{"formula": "CdZnSSe", "sg": "P3m1", "xc": "WC", "heat of formation [eV/atom]": -0.66}
{"formula": "TaVCSi", "sg": "R3m", "xc": "DFT (PBEsol)", "DOS within ~0.2 eV of E_F [states/eV per atom]": 0.902}
{"formula": "TiSi2O6", "sg": "C222", "xc": "PET-OMat-S (machine-learned potential)", "volume [Å3/atom]": 16.0}
{"formula": "LuAuGe", "sg": "P63mc", "xc": "DFT (PBEsol)", "remark": "doubtful", "DOS within ~0.2 eV of E_F [states/eV per atom]": 0.155}
{"formula": "Ba2FeTaO6", "sg": "P4/mmm", "xc": "PET-OMat-S (machine-learned potential)", "remark": "not the ground state", "lowest zone-center optical phonon frequency (negative if imaginary) [1/cm]": 59.74}
{"formula": "InGa2AlS6", "sg": "R3", "xc": "MACE-MPA-0 (machine-learned potential)", "Hill shear modulus [GPa]": 21.01, "Young's modulus E in the Hill approximation [GPa]": 57.91, "elastic stiffness coefficient c11 [GPa]": 129.0, "elastic stiffness coefficient c12 [GPa]": 76.27, "elastic stiffness coefficient c13 [GPa]": 44.02, "elastic stiffness coefficient c33 [GPa]": 128.6}
{"formula": "Mg2CdZnO4", "sg": "R3m", "case": "at 4.5 GPa", "xc": "WC", "volume [Å3/atom]": 10.2}
{"formula": "InBi (indium bismuthide)", "sg": "F-43m", "xc": "DFT-LDA", "volume [Å3/atom]": 37.2, "experiment": "InBi (P4/nmm): volume = 29.88 Å³/atom (diffraction)"}
{"formula": "NiSi (nickel monosilicide)", "sg": "Pmmn", "xc": "WC+SOC", "DOS within ~0.2 eV of E_F [states/eV per atom]": 0.276, "mean magnitude of the group velocity on the Fermi surface [10⁵ m/s]": 5.868}
{"formula": "KScHf2O6", "sg": "Amm2", "xc": "r2SCAN meta-GGA", "volume [Å3/atom]": 13.6}
{"formula": "Cu2CoSnS4 (copper cobalt tin sulfide)", "sg": "Fmm2", "case": "under biaxial strain of +1% in the (001) plane", "xc": "SCAN", "largest on-site spin moment [Bohr magnetons]": 2.208}
{"formula": "Co2GeSi", "sg": "P21", "case": "uniaxially strained by +1.5% along [100]", "xc": "DFT (PBEsol)", "volume [Å3/atom]": 11.3}
{"formula": "FeVO4", "sg": "Cmcm", "case": "+2.25% shear strain between [001] and [010]", "xc": "r2SCAN meta-GGA", "remark": "not the ground state", "calculated E_g [eV]": 0.80, "experiment": "unstrained FeVO4 (phase I, P-1): band gap = 2.1 eV"}
{"formula": "ZrS2 (zirconium disulfide)", "sg": "P21/c", "case": "under biaxial strain of +2.4% in the (001) plane", "xc": "HSE06@PBE", "calculated lowest direct band-gap energy E_dir [eV]": 2.050}
{"formula": "SiSn", "sg": "Fm-3m", "xc": "DFT (PBE)", "remark": "without LO-TO splitting", "highest phonon wavenumber at q = 0 (without LO–TO splitting) [1/cm]": 183}
{"formula": "VSe2", "sg": "P-3m1", "xc": "HSE06 hybrid DFT", "remark": "not the ground state", "largest on-site spin moment [Bohr magnetons]": 1.385}